First-principles data

| formula | symmetry | system | measured | functional | remark | largest spin moment on one atom [μB] |
|---|---|---|---|---|---|---|
| rhombohedral BiFeO3 | R3c | - | ordered moment 3.7 μB (perovskite, for Fe, neutron diffraction) | r2SCAN | not the ground state | 4.128 |
| MnPS3 | C2/m | - | ordered moment 4.43 μB (for Mn, by neutron diffraction) | mBJ | - | 4.361 |
| MgCoO2 | Pmn21 | - | - | HSE03 | - | 2.664 |
| trirutile Cr2WO6 | - | AFM stacking of FM (100) layers | Cr2WO6 (tetragonal, P42/mnm): ordered moment 2.1 μB (for Cr, neutron diffraction) | r2SCAN | - | 2.712 |